First-principles data

SevenNet-l3i5 (machine-learned potential) run on rock-salt KCl (space group Fm-3m) finished: average volume per atom = 32.6 Å^3/atom [measured: volume = 31.08 Å³/atom (298 K, diffraction)]
DFT-PBEsol run on Ag (space group Fm-3m) finished: average volume per atom = 16.6 Å^3/atom [measured: volume = 17.05 Å³/atom (293 K, diffraction)]
DFT-r2SCAN run on CsCl-type LiAg (space group Pm-3m) finished: average volume per atom = 15.7 Å^3/atom [measured: volume = 15.90 Å³/atom (diffraction)]
PET-MAD-S 1.6 (machine-learned potential) run on Na4AgCl3Br2 (space group Immm) finished: average volume per atom = 23.6 Å^3/atom
DFT (LDA) run on ordered Al0.75In0.25 (space group I4/mmm) finished: average volume per atom = 18.2 Å^3/atom
DFT-PBEsol run on ScGa3O6 (space group R-3) finished: average volume per atom = 10.7 Å^3/atom
PET-MAD-S 1.6 (machine-learned potential) run on BaCd2P2 (barium cadmium phosphide) (space group C2/m) finished: average volume per atom = 25.8 Å^3/atom
MACE-MPA-0 (machine-learned potential) run on Co6Ni2Si3Ge (space group Pm) finished: average volume per atom = 10.9 Å^3/atom
PET-OMat-S (machine-learned potential) run on ScGeSbTe4 (space group F222) finished: average volume per atom = 30.8 Å^3/atom
DFT-PBE run on Fe2SeTe (space group P-6m2) finished: average volume per atom = 17.9 Å^3/atom
DFT-PBEsol run on CePd2Ga2 (space group P4/nmm) finished: average volume per atom = 18.4 Å^3/atom
MACE-MPA-0 (machine-learned potential) run on intermetallic Co4AgPd3 (space group R-3m) finished: average volume per atom = 13.7 Å^3/atom
rigid-ion Morse (force field) run on ilmenite-type magnesium metastannate finished: average volume per atom = 11.5 Å^3/atom
PET-OMat-S (machine-learned potential) run on zinc-blende indium antimonide (space group F-43m) finished: average volume per atom = 36.5 Å^3/atom [measured: volume = 33.98 Å³/atom (diffraction)]
DFT (LDA) run on BiSbTeSe2 (space group R3m) finished: average volume per atom = 27.8 Å^3/atom
DFT-PBE run on Ga2Al2P3As (space group Cm) finished: average volume per atom = 21.5 Å^3/atom
DFT-PBEsol run on YScInAlN4 (space group Pm) finished: average volume per atom = 11.6 Å^3/atom
PBE+D3(BJ) run on ordered NiSe0.5Te0.5 (space group P4mm) finished: average volume per atom = 18.0 Å^3/atom
PET-OMat-S (machine-learned potential) run on ScAl2B5N8 (space group Cm) finished: average volume per atom = 8.0 Å^3/atom
DFT-PBEsol run on Li4Sn3GeN4O4 (space group P1) finished: average volume per atom = 12.4 Å^3/atom
DFT-PBE run on ScAuGe (space group P63mc) finished: average volume per atom = 19.0 Å^3/atom [measured: volume = 18.34 Å³/atom (diffraction)]
DFT-PBEsol run on In2GaAlN4 (indium gallium aluminum nitride) (space group Pm) finished: average volume per atom = 13.1 Å^3/atom
DFT-PBEsol run on CaF2-type cobalt disilicide finished: average volume per atom = 12.5 Å^3/atom [measured: volume = 12.87 Å³/atom (diffraction)]
DFT-PBEsol run on CuInSe2 (space group P-4m2) finished: average volume per atom = 24.1 Å^3/atom [measured: CuInSe2 (I-42d): volume = 24.29 Å³/atom (diffraction)]